First-principles data

Experiment gives MgAg (Pm-3m) a formation enthalpy of -37.6 kJ/mol (B2).
Q: What does r2SCANh give for B2 MgAg in Pm$\bar{3}$m?
A: The formation energy is -0.2 eV/atom.

Task: estimate the revPBE result for orthorhombic LiMgVO$_{4}$ in Cmcm.
Answer: formation energy -2.4 eV/atom

In experiments on MnB2 (P6/mmm), the volume is 7.92 Å³/atom (diffraction).
Q: What does revPBE give for AlB2-type MnB$_{2}$?
A: The volume is 8 Å³/atom.

Measurements on Ba3Zr2S7 (P42/mnm) find a volume of 26.32 Å³/atom (153 K, diffraction).
Task: estimate the BLYP result for Ba3Zr2S7 in P42/mnm.
Answer: volume 28 Å³/atom

In experiments on EuO (Fm-3m), the C44 is 54 GPa (ultrasonic velocity).
Task: estimate the rev-vdW-DF2 result for rock-salt EuO.
Answer: elastic constant C33 226 GPa, elastic constant C44 56.0 GPa and elastic constant C66 56.0 GPa

Q: What does rev-vdW-DF2 give for C49 ZrSi$_{2}$?
A: The elastic constant C33 is 280 GPa, the elastic constant C44 is 106 GPa and the elastic constant C66 is 109 GPa.

In the lab, BaMn2Sb2 (I4/mmm) shows a band gap of 0.41 eV (tetragonal ThCr2Si2-type, four-probe electrical resistivity).
Q: What does revPBE+D3 give for BaMn2Sb2 in I4/mmm (remark: D3 may have made this false)?
A: The calculated least direct gap is 0.28 eV.

Measurements on TbO2 (Fm-3m) find an optical gap of 2.0 eV (for charge transfer from O 2p to Tb 4f, at an unstated temperature, by diffuse reflectance).
Q: What does revPBE give for fluorite-type TbO$_{2}$ (4f electrons in the valence)?
A: The calculated least direct gap is 0.67 eV.

As measured, NaVO3 (C2/c) has a band gap of 3.1 eV (powder, 295 K, diffuse reflectance).
Task: estimate the r2SCAN+D4 result for alpha-NaVO$_{3}$.
Answer: calculated least direct gap 3.64 eV

In experiments on CdP4 (P21/c), the band gap is 1.15 eV (monoclinic, polycrystal, thermal gap from electrical measurements, resistivity and Hall constant).
Q: What does CAM-B3LYP give for monoclinic CdP$_{4}$ in P2$_{1}$/c (on the r2SCAN structure)?
A: The calculated least direct gap is 3.75 eV.

Experimentally, Rb2S (Fm-3m) has a = 7.65 Å.
Q: What does r2SCAN give for antifluorite Rb2S in Fm-3m?
A: The lattice constant a is 7.792 Å.

Task: estimate the revTPSS result for L12 PdAu$_{3}$.
Answer: volume 16 Å³/atom

Measurements on MgS (Fm-3m) find a zone-centre TO phonon of 251 cm⁻¹ (NaCl type).
Q: What does revTPSS give for rock-salt MgS in Fm$\bar{3}$m?
A: The TO phonon at Γ is 239 cm⁻¹.

Task: estimate the r2SCAN result for V$_{2}$CAs MAX phase.
Answer: spin moment of V 0.00 μB

Task: estimate the r2SCAN+rVV10 result for triclinic NaYbP$_{2}$S$_{6}$ in P$\bar{1}$.
Answer: magnetic moment 0.1 μB/atom

When GeS2 (P21/c) is measured, the volume is 25.78 Å³/atom (diffraction).
Q: What does PBEsol give for beta-GeS$_{2}$?
A: The volume is 27 Å³/atom.

As measured, Re (P63/mmc) has a = 2.76, c = 4.45 Å.
Q: What does B3LYP give for hcp Re in P63/mmc?
A: The lattice constant a is 2.783 Å and the lattice constant c is 4.488 Å.

Q: What does SCAN give for 9R-BaRuO3 in R-3m?
A: The formation energy is -2.1 eV/atom.

Q: What does AM05 give for cubic Rb$_{2}$TeBr$_{6}$?
A: The formation energy is -1.0 eV/atom.

Task: estimate the r2SCANh result for monoclinic NaCeP$_{2}$Se$_{6}$ in P2$_{1}$/c.
Answer: calculated least direct gap 2.73 eV

In the lab, Nb3Br8 (R-3m) shows a = 7.08, c = 38.975 Å (β).
Q: What does HSE06+D3 give for beta-Nb$_{3}$Br$_{8}$?
A: The lattice constant a is 6.989 Å and the lattice constant c is 38.203 Å.

In the lab, Ru2Si3 (Pbcn) shows a band gap of 1.1 eV (300 K).
Task: estimate the HSE06 result for Ru2Si3 in Pbcn.
Answer: calculated band gap 1.1 eV

Measurements on DyVO4 (I41/amd) find a volume of 13.42 Å³/atom (diffraction).
Task: estimate the PBEsol result for DyVO4 in I41/amd.
Answer: volume 13 Å³/atom

Task: estimate the rVV10 result for Ta in Im-3m.
Answer: magnetic moment 0.0 μB/atom